Zn3Mn (space group Pm-3m, cubic) by DFT-LDA (remark: not the ground state) → density of states within about 0.2 eV of the Fermi level 0.495 states/eV per atom, mean Fermi velocity 3.956 10⁵ m/s, spin polarisation near the Fermi level 13.87 %, largest spin moment on one atom 1.886 μB [lab value: Zn3Mn (α): ordered moment = 2.5 μB (for Mn, neutron diffraction)]
La2O3 (space group P-3m1), -1.2% biaxial strain in the (10-10) plane by r²SCAN+D4 (remark: without LO-TO splitting) → highest zone-center phonon frequency 450 cm⁻¹ [lab value: unstrained La2O3 (P-3m1): highest zone-centre phonon = 408 cm⁻¹ (single crystal, Raman spectroscopy)]
SrAgAs (space group P63/mmc, hexagonal) by HSE06+D3(BJ) → theoretical smallest direct gap 0.670 eV
Ti2Fe4SnC (space group P4/mmm) by PET-OMat-S (machine-learned potential) → lowest optical phonon at the zone centre (negative if imaginary) -268.6 cm⁻¹
PtIrSi (space group F-43m, cubic) by DFT (r2SCAN) → density of states within about 0.2 eV of the Fermi level 0.564 states/eV per atom, mean Fermi velocity 4.053 10⁵ m/s
ScBN2 (space group P3m1, trigonal) by DFT (PBEsol) (remark: doubtful) → mean electron effective mass 1.47 electron masses
Ba2TiSnO6 (space group Amm2, orthorhombic), +0.8% uniaxial strain along [001] by DFT (PBEsol) (remark: doubtful) → hole mass (harmonic mean over directions) 1.082 m_e
CaHfNi2C2 (space group P-4m2, tetragonal), -2% biaxial strain in the (001) plane by DFT (PBE) → density of states within about 0.2 eV of the Fermi level 0.448 states/eV per atom, mean in-plane stress, positive in tension -8.107 GPa
RuAl (space group P213, cubic), on the lattice of RuSi by DFT-LDA → bulk modulus 273 GPa [lab value: unstrained RuAl (Pm-3m): bulk modulus = 208 GPa (polycrystal, experimental column of Table 8)]
NbAg2 (space group I4/mmm, tetragonal), at 9 GPa by PET-OMat-S (machine-learned potential) → volume 17 Å³ per atom
LaCuOSe (space group P4/nmm, tetragonal), on the lattice of LaCuOS by DFT (PBEsol) (remark: doubtful) → mean electron effective mass 0.54 electron masses
NaLaZr2O6 (space group I-42m, tetragonal) by DFT (PBEsol) (remark: doubtful) → mean electron effective mass 1.25 electron masses
LiAlS2 (space group P3m1), -1.5% biaxial strain in the (0001) plane by DFT (PBE) → theoretical band gap 1.7 eV
GeZr3O8 (space group P-4m2, tetragonal) by DFT (PBEsol) (remark: doubtful: it includes the strain energy of another functional's geometry) → formation energy -2.9 eV per atom
LaLuO3 (space group P-3m1, trigonal) by DFT (PBEsol) → formation energy -3.5 eV per atom
Ga2NP (space group R3m), at 3 GPa by DFT (PBE) → density of states within about 0.2 eV of the Fermi level 0.076 states/eV per atom
PbSnF2Cl2 (space group P4mm, tetragonal) by DFT (PBE) → hole mass (harmonic mean over directions) 1.218 m_e
half-Heusler HfPtGe by GW (G₀W₀@PBE) → theoretical band gap 1.5 eV
Bi2MnFeO6 (space group P4/mmm, tetragonal) by PW91 → net magnetic moment 0.7 μB per atom
ordered Ge0.5Si0.5O2 (space group Cmmm, orthorhombic), +1.5% uniaxial strain along [100], other dimensions held by MACE-MPA-0 (machine-learned potential) → energy relative to the unstrained cell 3.102 meV/atom, uniaxial stress, positive in tension 7.335 GPa
AgCoGaF6 (space group P321, trigonal) by DFT (r2SCAN) → largest spin moment on one atom 2.780 μB
cubic PbTiO3 (space group Pm-3m, cubic), started as Pm-3m by PBE+U → theoretical band gap 2.0 eV
cubic CsPbBr3, +1.5% uniaxial strain along [110] by LAK → hole mass (harmonic mean over directions) 0.216 m_e, energy relative to the unstrained cell 0.373 meV/atom, uniaxial stress, positive in tension 0.205 GPa [lab value: unstrained CsPbBr3 (Pnma): hole mass = 0.26 m_e (angle-resolved photoelectron spectroscopy)]
Mg2Pd3O8 (space group P63mc, hexagonal) by PET-OMAD-S (machine-learned potential) → volume 11 Å³ per atom
TaCr4C5 (space group R-3m) by DFT (PBEsol) → density of states within about 0.2 eV of the Fermi level 0.811 states/eV per atom
ordered Zr0.4Ti0.6N (space group R-3m, rhombohedral) by DFT (r2SCAN) → density of states within about 0.2 eV of the Fermi level 0.383 states/eV per atom
ordered CoGe0.5Si0.5 (space group Pmn21, orthorhombic) by DFT (PBEsol) → density 7.586 g/cm³, mean distance to the nearest neighbour 2.285 Å, lattice constant a 2.961 Å, lattice constant b 5.394 Å, lattice constant c 5.991 Å, mean distance from the Co site to its 10 nearest neighbours 2.516 Å
In2GaP3 (space group I-4m2, tetragonal), on the lattice of In2GaAs3 by MACE-MPA-0 (machine-learned potential) → bulk modulus 40 GPa
ordered Ge0.25Si0.75O2 (space group Immm, orthorhombic), -4.5% uniaxial strain along [010] by PET-OMat-S (machine-learned potential) → volume 8 Å³ per atom
Sr2ScTaO6 (space group Amm2, orthorhombic), on the lattice of Ba2ScTaO6 by DFT (PBE) → theoretical smallest direct gap 2.446 eV
SnGe2Si3N8 (space group C2/m, monoclinic), +3.6% uniaxial strain along [100], other dimensions held by DFT (PBEsol) → energy relative to the unstrained cell 19.17 meV/atom, uniaxial stress, positive in tension 17.08 GPa
ordered W0.5Mo0.5Te2 (space group P-6m2, hexagonal) by hybrid DFT (HSE06) → theoretical smallest direct gap 1.353 eV